Compound; Symmetry; Method; Calculated electronic band gap [eV]; observed
CaCrO4; I41/a; HSE06; 3.6; -
cesium zinc oxide (Cs₂ZnO₂); I4/mmm; HSE06; 3.5; -
TiRe; Pm-3m; r²SCAN; 0.0; -
LaAgSb2; P4/nmm; PBEsol; 0.0; band gap 0 eV (a metal, no gap)
ThW₂O₈ (thorium(IV) tungstate); I4/m; r²SCAN; 4.5; -
Ba2ZrTiO6; P4mm; HSE06; 4.0; Ba2ZrTiO6 (alloy, Pm-3m): band gap 3.3 eV (diffuse reflectance)
sodium thallium silver fluoride (Na₂TlAgF₆); R3; DD-r2SCANH with spin-orbit coupling; 6.3; -
Si₂SeS₃; P222₁; HSE06; 3.5; -
cesium sodium copper oxide (CsNa₂CuO₂); I4/mmm; r2SCAN+rVV10; 2.4; -
SrNiPbSn intermetallic; Cmcm; PBE; 0.0; -
CsK3AuBi; Cmcm; r²SCAN; 0.8; -
TlBiS₂ (thallium bismuth disulfide); R-3m; HSE06; 0.8; band gap 0.4 eV